Experiment gives NbB (Cmcm) a work function of 3.58 eV (extrapolated to 0 K from linear high-temperature dependence). When the (010) surface of CrB-type NbB (Cmcm) is calculated with DFT-r2SCAN, the work function Φ is 3.92 eV.
We ran DFT-r2SCAN on a NiW₂B₂(121) slab (No. 71) (non-spin-polarized) and found that its work function Φ is 4.63 eV.
When a CoFe₂B₂(301) slab (No. 127) is calculated with DFT-r2SCAN, the work function Φ is 4.89 eV.
When a La₅B₂N₆(311) slab (No. 12) is calculated with DFT-r2SCAN, the work function Φ is 1.64 eV.
We ran r²SCAN+rVV10 on a Cu₈Si(301) slab (No. 139) and found that its work function Φ is 4.98 eV.
When a tetragonal Mo₅Si₃(321) slab is calculated with DFT-r2SCAN, the work function Φ is 4.39 eV.
We ran DFT-r2SCAN on the (110) surface of W5Si3 (I4/mcm) and found that its work function Φ is 4.80 eV.
Measurements on Au (fcc, Fm-3m) find a work function of 5 eV (UPS). When an Au(211) slab (No. 225) is calculated with DFT-r2SCAN, the work function Φ is 5.08 eV.